{"compound": "La₂Pt₂SiGe₃", "space_group": "No. 38", "system": "ε_[001] = +1.5%, uniaxial", "method": "PET-OMat-S (machine-learned potential)", "V/N [A^3/atom]": 21.2}
{"compound": "vanadium manganese germanide (VMn₂Ge)", "space_group": "No. 123", "method": "TM", "DOS within ~0.2 eV of E_F [states/eV per atom]": 0.516, "mean carrier speed at the Fermi energy [10⁵ m/s]": 2.601, "spin polarisation of the electronic states near the Fermi level [%]": -90.01, "max. atomic spin moment m_s [μ_B]": 0.740}
{"compound": "InGaS2", "space_group": "P3m1", "method": "DFT-LDA", "ΔE_f [eV atom⁻¹]": -0.66}
{"compound": "Gd2S3-type Sc₂O₃", "method": "rigid-ion Morse (force field)", "V/N [A^3/atom]": 11.2, "measured": "Sc2O3 (Ia-3): volume 11.96 Å³/atom (diffraction)"}
{"compound": "Ni₂Ag₂In₅Bi intermetallic", "space_group": "No. 156", "system": "(0001)-plane biaxial strain: +1.5%", "method": "DFT (r2SCAN)", "strain energy per atom [meV per atom]": 3.510, "mean biaxial stress (tension positive) [GPa]": 1.531}
{"compound": "lead cadmium mercury selenide (Pb₂Cd₂HgSe₅)", "space_group": "No. 8", "method": "DFT (r2SCAN)", "calculated E_gap [eV]": 1.22}
{"compound": "Ge₃Si₂C", "space_group": "No. 156", "system": "[112̄0], [0001] shear strain component = +1.5%", "method": "r2SCAN+rVV10", "calculated E_gap [eV]": 0.00}
{"compound": "Bi6S2Te7", "space_group": "C2/m", "system": "-3% biaxial strain in the (100) plane", "method": "r2SCAN+D3(BJ)", "V/N [A^3/atom]": 33.5}
{"compound": "BaAgTeF", "space_group": "No. 129", "method": "WC", "calculated lowest direct bandgap [eV]": 1.558}
{"compound": "TaTiSi4", "space_group": "P2/c", "method": "hybrid DFT (HSE06)", "calculated E_gap [eV]": 0.00}
{"compound": "zinc vanadium manganese oxide (Zn₂V₃MnO₈)", "space_group": "No. 166", "system": "(0001)-plane biaxial strain: +0.75%", "method": "MACE-MPA-0 (machine-learned potential)", "strain energy per atom [meV per atom]": 1.028, "mean biaxial stress (tension positive) [GPa]": 1.937}
{"compound": "tungsten rhenium sulfide (W₂ReS₆)", "space_group": "No. 187", "method": "DFT (r2SCAN)", "DOS within ~0.2 eV of E_F [states/eV per atom]": 0.400}
{"compound": "Sr₄IrAg₃ intermetallic", "space_group": "No. 166", "method": "DFT (PBEsol)", "DOS within ~0.2 eV of E_F [states/eV per atom]": 0.521, "G_Hill [GPa]": 18.33, "E_Hill [GPa]": 47.79, "elastic stiffness c11 [GPa]": 64.79, "elastic stiffness c12 [GPa]": 31.17, "elastic stiffness c13 [GPa]": 24.46}
{"compound": "Fe₃Zn intermetallic", "space_group": "No. 225", "method": "DFT (PBEsol)", "magnetic moment per atom [Bohr magnetons per atom]": 1.69}
{"compound": "C₁₈H₁₀Cl₂O₂Te₂", "space_group": "No. 14", "method": "r2SCAN+D4", "ΔE_f [eV atom⁻¹]": -0.10}
{"compound": "TaCu₂ intermetallic", "space_group": "No. 69", "method": "mBEEF", "DOS within ~0.4 eV of E_F [states/eV per atom]": 0.725}